tetragonal Sr2ZnN2 (I4/mmm, tetragonal) by GW (G0W0@r²SCAN) → calculated bandgap 2.0 eV
rhombohedral RuRhPd2 (R3m, rhombohedral) by DFT-r2SCAN → calculated bandgap 0.0 eV
tetragonal GdCuOTe (P4/nmm, tetragonal) by DFT-r2SCAN → calculated bandgap 1.5 eV
monoclinic C14H18O7 (P21, monoclinic) by DFT-HSE06 → calculated bandgap 5.6 eV
orthorhombic Rb2LiCuH4 (Fddd, orthorhombic) by DFT-HSE06 → calculated bandgap 3.2 eV
orthorhombic MnSbO2(PO4) (Pbcn, orthorhombic) by DFT-HSE06 → calculated bandgap 3.2 eV
orthorhombic CsLiNpSe3 (Cmcm, orthorhombic) by r²SCAN+rVV10 → calculated bandgap 0.9 eV
Ba2InTaO6 (Fm-3m) by GW (G0W0@r²SCAN) → calculated bandgap 6.4 eV
monoclinic Ti2FeRu3Rh2B2 (P2/m, monoclinic) by DFT-r2SCAN → calculated bandgap 0.0 eV
AsP (P3m1) by DFT-HSE06 → calculated bandgap 0.2 eV; vs lab value: P0.5As0.5 (alloy, Cmce): band gap 0.26 eV (absorption edge from polarised infrared reflection)
orthorhombic Cs2PdIrO4 (Amm2, orthorhombic) by DFT-HSE06 → calculated bandgap 2.6 eV
orthorhombic RbNiPaS3 (Cmcm, orthorhombic) by DFT-r2SCAN → calculated bandgap 0.7 eV